First-principles data

strontium calcium indium carbide Sr2CaInC in #123 / HSE06 (remark: without LO-TO splitting) / highest zone-center phonon frequency 292 cm-1
NbTa2Mo3 in Amm2 / PBEsol (remark: without LO-TO splitting) / highest zone-center phonon frequency 249 cm-1
bromine monochloride (BrCl) in #63, (100)-plane biaxial strain: +0.5% / rVV10 (remark: doubtful: it relaxed to a cell whose proportions differ from the given one's by over 8%; without LO-TO splitting) / highest zone-center phonon frequency 258 cm-1
CaCuPN in P4/nmm / PBEsol (remark: without LO-TO splitting) / highest zone-center phonon frequency 957 cm-1
Ga4InP3Sb2 in #160, (0001)-plane biaxial strain: +1.5% / PBEsol (remark: without LO-TO splitting) / highest zone-center phonon frequency 349 cm-1
manganese aluminum boride MAB phase, +3% biaxial strain in (001), no Poisson relaxation / PBEsol (remark: without LO-TO splitting) / highest zone-center phonon frequency 843 cm-1
LaMnAsO6 in P312, on the lattice of LaMnSbO6 / HSE06 (remark: without LO-TO splitting) / highest zone-center phonon frequency 696 cm-1
Sb2SnTe4 in #166, +2.4% biaxial strain in (0001), no Poisson relaxation / r2SCAN+rVV10 (remark: without LO-TO splitting) / highest zone-center phonon frequency 159 cm-1; vs measured: unstrained Sb2SnTe4 (R-3m): highest zone-centre phonon = 160.9 cm⁻¹ (Raman scattering)
CaO6PbS in #149 / PBEsol (remark: without LO-TO splitting) / highest zone-center phonon frequency 699 cm-1
ordered Sn0.5Ge0.5 in #156 / r2SCAN (remark: without LO-TO splitting) / highest zone-center phonon frequency 254 cm-1
tin carbide Sn7C in #215, strained +4.5% in shear between [001] and [110] / PET-MAD-S 1.6 (machine-learned potential) (remark: without LO-TO splitting) / highest zone-center phonon frequency 461 cm-1
Cd2S2SnTe in #156, with the lattice vectors of Pb2SnS2Te / PET-MAD-S 1.6 (machine-learned potential) (remark: without LO-TO splitting) / highest zone-center phonon frequency 242 cm-1
ordered Cd0.75Hg0.25Se in #160 / Stillinger-Weber (force field) (remark: without LO-TO splitting) / highest zone-center phonon frequency 257 cm-1
calcium bismuth oxide CaBi2O6 in #162 / PBEsol+D3(BJ) (remark: without LO-TO splitting) / highest zone-center phonon frequency 546 cm-1
indium gallium aluminum antimonide In4GaAl3Sb8 in #115 / r2SCAN (remark: without LO-TO splitting) / highest zone-center phonon frequency 320 cm-1
C6Si5Sn in #156, (0001)-plane biaxial strain: -2.4% / PBEsol (remark: without LO-TO splitting) / highest zone-center phonon frequency 948 cm-1
delafossite CoO2Pd in #166, (0001)-plane biaxial strain: +2.4% / PET-MAD-S 1.6 (machine-learned potential) (remark: without LO-TO splitting) / highest zone-center phonon frequency 693 cm-1; vs measured: unstrained CoO2Pd (delafossite, R-3m): highest zone-centre phonon = 730 cm⁻¹ (single crystal)
indium gallium aluminum arsenide In3GaAl2As6 in #156 / r2SCAN (remark: without LO-TO splitting) / highest zone-center phonon frequency 368 cm-1
S5SeTi3 in #8 / r2SCAN+D3(BJ) (remark: without LO-TO splitting) / highest zone-center phonon frequency 376 cm-1
Sr3Ga2O6 in I4/mmm / HSE06 (remark: without LO-TO splitting) / highest zone-center phonon frequency 660 cm-1
Si2GeSn in Cm / BEEF-vdW (remark: without LO-TO splitting) / highest zone-center phonon frequency 406 cm-1
Cs5AgCl4 in I4/mmm / PBEsol (remark: without LO-TO splitting) / highest zone-center phonon frequency 134 cm-1
lead cadmium selenide Pb3CdSe4 in #12, (010)-plane biaxial strain: -1.5% / PBEsol (remark: without LO-TO splitting) / highest zone-center phonon frequency 154 cm-1
copper indium diselenide (CuInSe2) in #6, external pressure of 0.5 GPa / PET-OMAD-S+D3(BJ) (machine-learned potential) (remark: without LO-TO splitting) / highest zone-center phonon frequency 249 cm-1; vs measured: CuInSe2 (I-42d) at ambient pressure: highest zone-centre phonon = 212 cm⁻¹ (unpolarised far-infrared reflectivity)
Ti2Pt intermetallic in #139 / EAM (force field) (remark: without LO-TO splitting) / highest zone-center phonon frequency 262 cm-1
GaGe2Sb in #122 / PET-OMat-S (machine-learned potential) (remark: without LO-TO splitting) / highest zone-center phonon frequency 253 cm-1
BaTaNbO6 in Cm, +1.5% uniaxial strain along [001], other dimensions held / r2SCAN (remark: without LO-TO splitting) / highest zone-center phonon frequency 846 cm-1
Nb2Pt in P4/nmm / HSE06 (remark: without LO-TO splitting) / highest zone-center phonon frequency 255 cm-1
potassium calcium titanium sulfide K2CaTiS4 in #10 / PBEsol (remark: without LO-TO splitting) / highest zone-center phonon frequency 308 cm-1
AgCuLa2P4Zn2 in #8 / PBEsol (remark: without LO-TO splitting) / highest zone-center phonon frequency 326 cm-1
Hg2Se4TeZn3 in #160 / Stillinger-Weber (force field) (remark: without LO-TO splitting) / highest zone-center phonon frequency 317 cm-1
BaPd intermetallic in #166 / PET-OMat-S (machine-learned potential) (remark: without LO-TO splitting) / highest zone-center phonon frequency 161 cm-1